At the AM05 level, La6Al2CO (space group Fm-3m) (remark: doubtful: it includes the strain energy of another functional's geometry) shows a ΔH_f of -0.80 eV per atom.
At the vdW-DF-cx level, Cs2ThBr5I (space group I4mm) (remark: doubtful: it includes the strain energy of another functional's geometry) shows a ΔH_f of -2.04 eV per atom.
According to r2SCAN+rVV10, orthorhombic CoCuAg8 (space group Cmmm) (remark: not the ground state) has a ΔH_f of 0.12 eV per atom.
At the r²SCAN level, tetragonal AuCuIn2Te4 (space group I-42m) shows a ΔH_f of -0.33 eV per atom.
At the PET-OMat-S (machine-learned potential) level, triclinic RbMgAsBr5Cl (space group P1) shows a ΔH_f of -1.29 eV per atom.
According to HSE06, CaAs2 (space group C2/m) (remark: doubtful: it includes the strain energy of another functional's geometry) has a ΔH_f of -0.70 eV per atom.
As measured, SnO2 (tetragonal, P42/mnm) has a formation enthalpy of -580.7 kJ/mol, or -2.006 eV/atom (298 K). At the WC level, tetragonal SnO2 (space group I-4) (remark: doubtful: it includes the strain energy of another functional's geometry) shows a ΔH_f of -1.19 eV per atom.
According to PET-OMAD-S (machine-learned potential), trigonal B3AlAsSb3 (space group P3m1) has a ΔH_f of 0.34 eV per atom.
According to r²SCAN, TaCu3 (space group Pm-3m) has a ΔH_f of 0.37 eV per atom.
At the HSE06 level, SrZnO2 (space group P4/mmm) (remark: doubtful: it includes the strain energy of another functional's geometry) shows a ΔH_f of -1.98 eV per atom.
At the PET-OMAD-S+D3(BJ) (machine-learned potential) level, monoclinic InSb3STeSe4 (space group Cm) shows a ΔH_f of -0.31 eV per atom.
At the PBEsol level, CaCuGa6 (space group P4/mmm) shows a ΔH_f of -0.30 eV per atom.
According to HSE06, tetragonal BeCuAgSnTe4 (space group I-4) has a ΔH_f of -0.30 eV per atom.
According to HSE06, orthorhombic Nb4VZn (space group Amm2) has a ΔH_f of 0.02 eV per atom.
According to PET-OMat-S (machine-learned potential), La6FeRuBi2 (space group R3m) has a ΔH_f of -0.47 eV per atom.
According to PBEsol, tetragonal YNiHgGe2 (space group I-4m2) has a ΔH_f of -0.38 eV per atom.
According to LAK, tetragonal TiRuAu2 (space group P4/mmm) has a ΔH_f of -0.17 eV per atom.
At the PBEsol level, tetragonal ScB3N4 (space group P-4m2) shows a ΔH_f of -0.95 eV per atom.
At the PBEsol level, orthorhombic NbZrCN (space group Pmm2) shows a ΔH_f of -1.16 eV per atom.
At the HSE06 level, hexagonal NiCu2 (space group P-62m) shows a ΔH_f of 0.14 eV per atom.
At the PBEsol level, tetragonal Pb2SnGeP4 (space group I-4) shows a ΔH_f of 0.14 eV per atom.
At the HSE06 level, cubic LaAu4Pd (space group F-43m) shows a ΔH_f of -0.57 eV per atom.
According to PBEsol, orthorhombic TiAg4Al (space group Cmmm) has a ΔH_f of -0.09 eV per atom.
At the PBEsol level, monoclinic CsK3Au2Sb2 (space group Pm) shows a ΔH_f of -0.47 eV per atom.
According to PBEsol, tetragonal YCu3P (space group P4mm) has a ΔH_f of -0.55 eV per atom.
At the r2SCAN-L level, tetragonal Zr2InGa (space group P4/mmm) shows a ΔH_f of -0.45 eV per atom.
Experimentally, LaCoO3 (R-3c) has a formation enthalpy of -1232 kJ/mol, or -2.554 eV/atom (powder, 298.15 K, acid solution calorimetry). At the PBEsol level, rhombohedral perovskite LaCoO3 shows a ΔH_f of -2.32 eV per atom.
According to LDA, rhombohedral Al5P2AsSb2 (space group R3m) (remark: doubtful: it includes the strain energy of another functional's geometry) has a ΔH_f of -0.32 eV per atom.
At the r²SCAN level, tetragonal TiSiSb (space group P4/nmm) shows a ΔH_f of -0.48 eV per atom.
At the r²SCAN level, triclinic BaCu2SnS3Se (space group P1) shows a ΔH_f of -0.93 eV per atom.
According to HSE06, tetragonal Mg2TaCu (space group I4/mmm) has a ΔH_f of 0.32 eV per atom.
At the vdW-DF3-opt2 level, orthorhombic Al5P3As2 (space group Imm2) shows a ΔH_f of -0.59 eV per atom.